Simulation summary

crystal; symmetry; case; measured; theory; mean atomic volume [Å³ per atom]
IrCu; P4/nmm; -; -; PBEsol; 13
SrZn2Al2; I4/mmm; -; -; PBEsol; 20
YNbN2; P63/mmc; +1.5% biaxial strain parallel to (0001); -; PET-OMAD-S (machine-learned potential); 12
La3GaO; P4/mmm; -; -; PBEsol; 23
NbRu2Pt; C2/m; -; -; HSE06; 15
GaIn3As2BiSb; Cm; -; -; r2SCAN; 31
In3GaAsBi3; R3m; -; -; BLYP; 38
C16 Zr2Ni; I4/mcm; -; volume = 18.47 Å³/atom (diffraction); PBEsol; 18